DFT results

DFT-r2SCAN gives WOs3B (P63/mmc) a V/N of 13 A^3/atom. AFQMC on cohesion (against r2SCAN) gives As2 Ba1 Mg2 O8 (R3̄) an AFQMC correction to E_coh of 0.00 eV per atom. r2SCAN+rVV10 predicts that Ga1 O4 Ta1 (Pc) has a formation energy per atom of -2.7 eV per atom. DFT-r2SCAN gives MgVH4 (P4/mmm) a V/N of 7 A^3/atom. DFT-PBE predicts that Lu1 Pt1 Si2 (Immm) has a V/N of 18 A^3/atom. DFT-PBE predicts that Bi9 Ca6 Cu2 Pr3 (P3̄) has a V/N of 32 A^3/atom. DFT-r2SCAN gives AgAuF4 (P4/mcc) an energy relative to the most stable decomposition products of 51 meV/atom. rev-vdW-DF2 predicts that K2O (R-3m) has a theoretical minimum direct band gap of 1.11 eV. r2SCAN+U gives Mg1 Ni1 O2 (P4/mmm) a shear modulus of elasticity of 124 GPa and an elastic modulus of 305 GPa. DFT-r2SCAN gives Chevrel-phase YMo₆S₈ a ρ_calc of 5.60 g/cm³, an energy relative to the most stable decomposition products of -29 meV/atom, an energy of cohesion of 5.17 eV per atom and a density of states at the Fermi level of 0.37 per eV per atom. DFT-r2SCAN gives LiB3 (R-3m) a magnetic moment of 0.0 μ_B/atom. DFT-r2SCAN gives Ba4 I5 Sb1 (Cmmm) a r2SCAN high-frequency relative permittivity of 4.19. DFT-r2SCAN gives Ca7 Ge8 U1 (Cmm2) a magnetic moment of 0.0 μ_B/atom. DFT-r2SCAN gives Ni1 Pd1 Ti2 (Pmm2) (remark: the magnetic order is undecided) a magnetic moment of 0.0 μ_B/atom. HSEsol gives Cs1 Ga1 I4 (Pnma) a V/N of 47 A^3/atom. DFT-r2SCAN predicts that Ac1 Au2 (I4/mmm) has a ρ_calc of 13.12 g/cm³, an energy relative to the most stable decomposition products of 121 meV/atom, an energy of cohesion of 4.25 eV per atom and a density of states at the Fermi level of 0.48 per eV per atom. DFT-r2SCAN gives FeSeI (I212121) a ρ_calc of 4.41 g/cm³ and an energy of cohesion of 3.10 eV per atom. DFT-r2SCAN gives Al1 Mn2 Tl1 Zr2 (Cmcm) a largest atom-resolved magnetic moment of 3.56 Bohr magnetons, a μ0M of 0.00 T, an abs((N_↑ − N_↓)/(N_↑ + N_↓)) at EF of 0.0 % and an energy of the lowest non-ferromagnetic order relative to the ferromagnetic state of -38 meV per magnetic atom. DFT-PBE predicts that ScRhTe (Pnma) has a ρ_calc of 7.71 g/cm³, an energy of cohesion of 4.93 eV per atom and a density of states at the Fermi level of 0.24 per eV per atom. DFT-PBEsol predicts that Nb2 O4 Rb1 (Cmc2₁) has a ρ_calc of 5.28 g/cm³ and a density of states at the Fermi level of 0.52 per eV per atom. DFT-r2SCAN predicts that Ba3 In2 P4 (Pnnm) has a magnetic moment of 0.0 μ_B/atom. r2SCAN+rVV10 gives In1 Rb2 Tl2 (Fmm2) a magnetic moment of 0.0 μ_B/atom. DFT-r2SCAN gives Au1 Na3 O2 (C2/m) a V/N of 18 A^3/atom. As measured, Au1 Na3 O2 (P42/mnm) has a volume of 17.97 Å³/atom (diffraction). DFT-PBE predicts that HfTa2O7 (Ima2) has a theoretical VBM–CBM gap of 2.9 eV. r2SCAN+rVV10 gives K2PdBr6 (Fm-3m) a magnetic moment of 0.0 μ_B/atom. DFT-r2SCAN gives F6 Gd1 Rb3 (I4/m) a V/N of 21 A^3/atom. DFT-r2SCAN predicts that Ba12Cl5F19 (P-62m) has a V/N of 20 A^3/atom. DFT-HSE06 predicts that CaGdAlO4 (I4mm) has a theoretical minimum direct band gap of 4.98 eV. As measured, CaGdAlO4 (I4/mmm) has a band gap of 4.5 eV (single crystal). r2SCAN+U+rVV10 gives Cl3 Mo1 Tl1 (P2₁/m) a largest atom-resolved magnetic moment of 2.71 Bohr magnetons, a μ0M of 0.00 T and an energy of the lowest non-ferromagnetic order relative to the ferromagnetic state of -199 meV per magnetic atom. DFT-PBE gives HfCo3B2 (P6/mmm) a V/N of 10 A^3/atom. When it is measured, the volume is 10.27 Å³/atom (diffraction). DFT-PBE predicts that SrPdTe (P63/mmc) has a V/N of 27 A^3/atom. GW (G0W0@HSE06) predicts that Pt1 Sb1 Y1 (F4̄3m) (start: HSE06) has a theoretical VBM–CBM gap of 0.7 eV. As measured, Pt1 Sb1 Y1 (F-43m) has a band gap of 0.16 eV (high-temperature resistivity).